Calculated properties

1. TaNb3Cr8 (P3m1): r2SCAN meta-GGA average volume per atom 13.8 A^3/atom
2. dhcp Pd (P63/mmc): optB88-vdW average volume per atom 15.5 A^3/atom; vs lab value: Pd (Fm-3m): volume 14.71 Å³/atom (diffraction)
3. CoFeCeP2 (No. 119): DFT (PBE) average volume per atom 15.0 A^3/atom
4. SnCs2Cl3I3 (No. 42): PET-OMAD-S (machine-learned potential) average volume per atom 37.8 A^3/atom